Simulation summary

| Formula | Symmetry | Case | Functional | Remark | Result | experiment |
|---|---|---|---|---|---|---|
| Ti2ZnAl3 | #166 | - | PBEsol | without LO-TO splitting | ω_max(Γ) 542 cm-1 | - |
| AlTaO4 | #216 | - | GW (G₀W₀@HSE06) | - | theoretical smallest valence-to-conduction band gap at the same k-point 7.889 eV | - |
| SrSF6 | C2 | - | HSE06 | - | theoretical smallest valence-to-conduction band gap at the same k-point 6.340 eV | - |
| NbIr3 | #221 | +3% uniaxial strain along [111] | PBEsol | - | lowest zone-center optical phonon frequency (negative if imaginary) 116.5 cm-1 | - |
| RbScC2S4O2 | #2 | - | HSE12s | - | theoretical Eg 2.49 eV | - |
| Zn2InGa3O8 | R-3m | - | HSE06 | - | theoretical Eg 3.80 eV | - |
| ZrMoS4 | #6 | +3% biaxial strain in the (001) plane, other dimensions held | TASK | - | DOS near EF (about ±0.2 eV) 0.526 states/eV per atom | - |
| Cs2Zn2AsSb | P-6m2 | - | PBE0 | - | V/N 34.1 Å^3/atom | - |
| Co2SbAsSe2 | P21 | - | HSE06 | - | lowest zone-center optical phonon frequency (negative if imaginary) 118.0 cm-1 | - |
| Sn4CO | #10 | - | HSEsol | - | theoretical Eg 0.00 eV | - |
| KFeO3 | #146 | - | BEEF-vdW | - | magnetization M 0.00 Bohr magnetons per atom | - |
| ordered Mg0.25Cd0.5Hg0.25Te | #6 | - | PBEsol | - | V/N 34.0 Å^3/atom | - |
| double perovskite LiLa2TaO6 | - | - | PBEsol | - | lowest zone-center optical phonon frequency (negative if imaginary) 63.55 cm-1; mean high-frequency relative permittivity 4.826; directionally averaged long-wavelength refractive index 2.197 | - |
| CrB-type TaB | - | +3% shear strain between [100] and [010] | HSE03 | without LO-TO splitting | ω_max(Γ) 606 cm-1 | - |
| Na2SeO4 | #121 | on the lattice of Na2TeO4 | HSE06+BSE | - | Eb (lowest direct exciton) 3.112 eV; lowest optically allowed excitonic transition energy 4.220 eV; n at 589 nm including e–h interaction 1.560 | unstrained Na2SeO4 (Fddd): refractive index = 1.506 (powder, at 589 nm, least principal value, grain immersion) |
| full-Heusler MnFe2Si | - | -0.8% biaxial strain in the (110) plane | r2SCAN | - | DOS near EF (about ±0.2 eV) 0.843 states/eV per atom; mean magnitude of the group velocity on the Fermi surface 1.579 10⁵ m/s; near-EF spin polarization 99.26 %; maximum site-projected spin moment 2.797 μ_B; elastic strain energy 1.460 meV atom⁻¹; mean in-plane stress (negative in compression) -3.488 GPa | - |
| BaPbGa2Al2Se8 | P422 | - | MS0 | - | V/N 28.2 Å^3/atom | - |
| IrCu | R-3m | - | r2SCAN | - | V/N 13.2 Å^3/atom | - |
| K3Na3O2S | #8 | - | PBEsol | - | mean nearest-neighbour (NN) distance of potassium for a coordination number of 2 2.547 Å; mean nearest-neighbour (NN) distance of sodium for a coordination number of 2 2.271 Å | - |
| Ti5Al2 | #12 | at 6 GPa | HISS | doubtful: the average over energy may be far from the value at the Fermi level itself, and can even change the other way | DOS near EF (about ±0.2 eV) 0.509 states/eV per atom | - |
| TeSeO6 | #148 | -1.2% uniaxial strain along [0001] | AM05 | - | mean high-frequency relative permittivity 5.939; directionally averaged long-wavelength refractive index 2.437 | - |
| TiAuNiAl | #216 | - | PBEsol | - | V/N 14.4 Å^3/atom | - |
| AuSn2 | #58 | +1.5% biaxial strain in the (010) plane | r2SCAN | doubtful | elastic strain energy 3.376 meV atom⁻¹ | - |
| CaPtP | P63/mmc | - | HSE06 | - | elastic stiffness coefficient c33 110.5 GPa; elastic stiffness coefficient c44 34.69 GPa; Voigt-Reuss-Hill Poisson ratio ν_VRH 0.344; polycrystalline longitudinal sound velocity 4.450 km/s; aggregate shear-wave velocity VS 2.171 km/s; Debye temperature (elastic) 267.6 K | - |